Computed values

NiNb4 in C2/m; MACE-MPA-0 (machine-learned potential) (remark: without LO-TO splitting); highest zone-center phonon frequency 199 cm-1
La6Te4SO in C2/m, at 2 GPa; PET-MAD-S 1.6 (machine-learned potential) (remark: without LO-TO splitting); highest zone-center phonon frequency 258 cm-1
Sn2CuPdHf in I-4m2; PBEsol (remark: without LO-TO splitting); highest zone-center phonon frequency 235 cm-1
CaSrF2 in R-3m; PBEsol (remark: without LO-TO splitting); highest zone-center phonon frequency 314 cm-1
FeO (iron(II) oxide) in P42/mmc, on the lattice of CuO; r²SCAN (remark: doubtful; without LO-TO splitting); highest zone-center phonon frequency 719 cm-1; vs measured: unstrained FeO (rock salt, Fm-3m): highest zone-centre phonon 320 cm⁻¹ (inelastic neutron scattering)
ZnBa2SeO6 in Fm-3m, -1.2% biaxial strain in the (001) plane; PET-MAD-S 1.6+D3(BJ) (machine-learned potential) (remark: without LO-TO splitting); highest zone-center phonon frequency 637 cm-1
InHBrI in R3m; rVV10 (remark: without LO-TO splitting); highest zone-center phonon frequency 760 cm-1
AlGaBeTe4 in I-4, +1.6% biaxial strain in the (001) plane, other dimensions held; HISS+SOC (remark: without LO-TO splitting); highest zone-center phonon frequency 444 cm-1
KRbSb2S4 in C2, +1.6% biaxial strain in the (001) plane; HSE06 (remark: without LO-TO splitting); highest zone-center phonon frequency 351 cm-1
YFe2Ga2C in P4/mmm; PBEsol (remark: without LO-TO splitting); highest zone-center phonon frequency 554 cm-1
PtV2 in Fmmm; HSE06 (remark: without LO-TO splitting); highest zone-center phonon frequency 307 cm-1
HgZn2Te3 in I212121; MACE-MPA-0 (machine-learned potential) (remark: without LO-TO splitting); highest zone-center phonon frequency 171 cm-1
Li3Al in Fm-3m; PBEsol (remark: without LO-TO splitting); highest zone-center phonon frequency 388 cm-1
PdLaSb in F-43m; vdW-DF-cx+U (remark: without LO-TO splitting); highest zone-center phonon frequency 150 cm-1
Mo5Ta in P2/m; CHGNet 0.3.0 (machine-learned potential) (remark: without LO-TO splitting); highest zone-center phonon frequency 159 cm-1
RuHfI6 in P-31m, -1.5% biaxial strain in the (0001) plane; r2SCAN+D3(BJ) (remark: without LO-TO splitting); highest zone-center phonon frequency 199 cm-1
Ta2WMoP4 in Pmm2; PBEsol (remark: without LO-TO splitting); highest zone-center phonon frequency 427 cm-1
BiIn2NaI6 in R3; PET-MAD-S 1.6 (machine-learned potential) (remark: without LO-TO splitting); highest zone-center phonon frequency 125 cm-1
In2AgAsS2 in I-4m2, at 4 GPa; SevenNet-0 (machine-learned potential) (remark: without LO-TO splitting); highest zone-center phonon frequency 290 cm-1
Pb2ScTaO6 in P4/mmm; PBEsol (remark: without LO-TO splitting); highest zone-center phonon frequency 762 cm-1; vs measured: Pb2ScTaO6 (Fm-3m): highest zone-centre phonon 830 cm⁻¹ (Raman scattering)
MnCaS2O8 in C2/m; HSE06 (remark: without LO-TO splitting); highest zone-center phonon frequency 1268 cm-1
Ba2AlNbO6 (barium aluminum niobate) in Fm-3m; r²SCAN (remark: without LO-TO splitting); highest zone-center phonon frequency 761 cm-1
Ge5S2Se2Te in R3m; r²SCAN (remark: doubtful: it relaxed to a cell whose proportions differ from the given one's by over 8%; without LO-TO splitting); highest zone-center phonon frequency 264 cm-1
ZrTaGaC in P-3m1; HSE06 (remark: without LO-TO splitting); highest zone-center phonon frequency 653 cm-1
WNb2B6 in R-3m, on the lattice of Mo2WB6; HISS (remark: without LO-TO splitting); highest zone-center phonon frequency 905 cm-1
RuNb3CN3 in Pm; PBEsol (remark: without LO-TO splitting); highest zone-center phonon frequency 649 cm-1
AuInSb2 in Cmmm; PBEsol (remark: without LO-TO splitting); highest zone-center phonon frequency 152 cm-1
chalcostibite-type copper antimony diselenide; r²SCAN (remark: without LO-TO splitting); highest zone-center phonon frequency 219 cm-1; vs measured: CuSbSe2 (Pnma): highest zone-centre phonon 223.1 cm⁻¹ (film, far-infrared FTIR)
Hf3VC4 in Pm-3m; PET-OMAD-S (machine-learned potential) (remark: without LO-TO splitting); highest zone-center phonon frequency 612 cm-1
chalcopyrite ZnGeAs2 in I-42d, at 2 GPa; PET-MAD-S 1.6+D3(BJ) (machine-learned potential) (remark: without LO-TO splitting); highest zone-center phonon frequency 278 cm-1; vs measured: ZnGeAs2 (I-42d) at ambient pressure: highest zone-centre phonon 276 cm⁻¹ (room-temperature micro-Raman)
BaLi2SiS4 in I-42m, on the lattice of Li2RaSiS4; r²SCAN (remark: without LO-TO splitting); highest zone-center phonon frequency 499 cm-1
Ga2NbZr3N2 in P3m1; SevenNet-0 (machine-learned potential) (remark: without LO-TO splitting); highest zone-center phonon frequency 484 cm-1